Calculated properties

crystal, symmetry, system, theory, remark, result, expt.
Al6 S2 Se3, R-3m, -, DFT (r2SCAN), -, formation enthalpy -0.46 eV atom⁻¹, -
Cu3Au-type Pd₃Pb, -, -, PET-OMat-S (machine-learned potential), -, formation enthalpy -0.29 eV atom⁻¹, "formation enthalpy -118.4 kJ/mol, or -0.3068 eV/atom (high-temperature direct synthesis calorimetry)"
Sn3Si13, R3m, -, r2SCAN-L, doubtful: it includes the strain energy of another functional's geometry, formation enthalpy 0.12 eV atom⁻¹, -
Ca4 Pd3 Zn1, Pmm2, -, SevenNet-0 (machine-learned potential), -, formation enthalpy -0.60 eV atom⁻¹, -
As1 Co1 Fe1, P4/nmm, -, DFT (PBEsol), -, cell volume per atom 12.0 A^3/atom, -
Ge1 In1 Pt5, P4/mmm, -, DFT (PBEsol), without LO-TO splitting, highest-frequency Γ mode without LO–TO splitting 245 1/cm, -
YScO₃ (yttrium scandate), Pmn2₁, -, hybrid DFT (HSE06), -, cell volume per atom 11.6 A^3/atom, -
B1 In1 Li2 S4, I-4, -, DFT (r2SCAN), doubtful, directionally averaged hole effective mass (harmonic mean) 0.749 m0, -
Ta3V2Ni, Cmmm, -, vdW-DF, -, average DOS within approximately ±0.2 eV of the Fermi level 1.146 states/eV per atom, -
Li1 Nb13 O33, C2/m, -, hybrid DFT (HSE06), -, cell volume per atom 13.9 A^3/atom, -
Cr1 Pd3, I4/mmm, -0.8% biaxial strain in the (001) plane, DFT (PBEsol), -, average DOS within approximately ±0.2 eV of the Fermi level 1.298 states/eV per atom; spin polarisation near the Fermi level 55.06 %; largest atomic spin magnetic moment 2.629 μB; spin-orbit-induced magnetic anisotropy energy (positive for an easy axis) -0.015 meV atom⁻¹; magnetocrystalline anisotropy energy per unit volume (positive values favor an easy axis) -0.166 MJ/m³; orbital part of the moment on the most strongly magnetic element 0.030 μB, -
Ca1 Sn2 Te3, P-3m1, +1% biaxial strain in the (0001) plane, GLLB-SC, -, directionally averaged hole effective mass (harmonic mean) 0.176 m0, -
Al2 In1 N4 Sc1, P3m1, -, DFT (PBEsol), -, calculated density 4.439 g cm⁻³; average nearest-neighbor distance ⟨dNN⟩ 1.965 Å; lattice constant a 3.309 Å; c lattice constant 10.64 Å; average distance from the Sc site to its 4 nearest neighbors 2.049 Å, -
NiCo4Ge2, R-3m, +1.5% biaxial strain in the (0001) plane, DFT (r2SCAN), doubtful, average DOS within approximately ±0.2 eV of the Fermi level 0.687 states/eV per atom; spin polarisation near the Fermi level -24.65 %; largest atomic spin magnetic moment 1.442 μB; strain energy 3.171 meV atom⁻¹; average in-plane stress (tensile positive) 3.293 GPa, -
C1 V2 W1, Cmcm, +2% uniaxial strain along [100], DFT (PBEsol), -, cell volume per atom 11.1 A^3/atom, -
Rh3Ni3Cu, Cm, on the lattice of Co3Ni3Cu, hybrid DFT (HSE06), -, calculated bandgap 0.00 eV, -
In2 O6 W1, I-42m, -, DFT (r2SCAN), -, formation enthalpy -1.97 eV atom⁻¹, -
Cd1 Hg1 S4 Zn2, Ama2, -, LDA+U, doubtful: it includes the strain energy of another functional's geometry, total energy with respect to the I-4-ordered phase 12.89 meV atom⁻¹, -
H6 Lu1 Rh1, R-3m, -, PET-OMat-S (machine-learned potential), -, single-crystal elastic constant C44 22.03 GPa; isotropic Poisson ratio (VRH) 0.258; vL (polycrystal) 4.226 km s⁻¹; transverse sound velocity vt of the polycrystalline aggregate 2.415 km s⁻¹; elastic Debye temperature θD 401.4 K, -
Co4CuSn5, P4/mmm, -, DFT (r2SCAN), -, average DOS within approximately ±0.2 eV of the Fermi level 0.498 states/eV per atom; spin polarisation near the Fermi level -13.29 %; largest atomic spin magnetic moment 1.034 μB, -
Ge1 Hf1 Se1 Te3, Cmc2₁, -, r2SCAN+D3(BJ), -, first-shell Hf bond distance (max.) 3.029 Å, -
Cd1 Pb1 S4 Tl2, I-42m, -, DFT (PBEsol), -, bulk modulus B0 31 GPa, -
thiourea (CH₄N₂S), Pnma, "+2.4% uniaxial strain along [001], other dimensions held", DFT (r2SCAN), -, calculated direct band gap 3.938 eV, -
TaS₂ (tantalum disulfide), -, "free-standing 2D crystal, +2.4% uniaxial strain in its plane, at right angles to a shortest lattice vector, other dimensions held", MACE-MPA-0 (machine-learned potential), -, strain energy 5.342 meV atom⁻¹; uniaxial stress as force per unit width (positive for tension) 2.215 N/m, -
FeGa₃ (iron trigallide), P4₂/mnm, "+1.5% uniaxial strain along [100], other dimensions held", hybrid DFT (HSE06), -, calculated direct band gap 1.537 eV; strain energy 2.199 meV atom⁻¹; longitudinal stress in uniaxial tension (+) or compression (−) 3.316 GPa, -
Bi2 Se3 Sn3 Te3, C2/m, -, DFT (r2SCAN), -, minimum distance from Sn to its nearest neighbors 2.889 Å; first-shell Sn bond distance (max.) 3.166 Å, -
Co21 Ni1 Pt2, Immm, at 6 GPa, DFT (r2SCAN), -, cell volume per atom 11.0 A^3/atom, -
SnTe, P63/mmc, -, DFT (PBEsol), -, cell volume per atom 31.5 A^3/atom, SnTe (Fm-3m): volume 31.45 Å³/atom (diffraction)
Ir1 Ta7, Im-3m, -, HSE12s, -, lowest optical phonon frequency at Γ (imaginary shown as negative) 72.60 1/cm, -
Ag1 Ga1 Ni1 Sc1, P6₃mc, -, DFT (PBEsol), -, formation enthalpy -0.44 eV atom⁻¹, -
Cd1 N2 Zr1, I4₁/amd, on the lattice of MgZrN2, PET-MAD-S 1.6 (machine-learned potential), -, bulk modulus B0 283 GPa, -
Ni3 Ti1, Pmmn, -, DFT (r2SCAN), -, calculated density 8.112 g cm⁻³; average nearest-neighbor distance ⟨dNN⟩ 2.490 Å; lattice constant a 4.067 Å; b-axis lattice constant 5.052 Å; c lattice constant 4.463 Å; average distance from the Ti site to its 12 nearest neighbors 2.542 Å, -